DFT results

orthorhombic Ti3Zn2Cd (Cmmm) by DFT-HSE06 (remark: doubtful) -> volume 16.7 Å³/atom
trigonal AgAlSe2 (P3m1), +1.5% uniaxial strain along [1-100] by PBE0 -> calculated bandgap 2.56 eV; vs measured: unstrained AgAlSe2 (I-42d): band gap = 2.55 eV
monoclinic Ba2MgIn3 (Cm), -0.75% biaxial strain in the (001) plane by DFT-r2SCAN -> calculated bandgap 0.00 eV
hexagonal Cu5Si (P-62m), -2% uniaxial strain along [11-20] by DFT-r2SCAN (remark: without LO-TO splitting) -> highest optical phonon frequency at Γ 296 cm⁻¹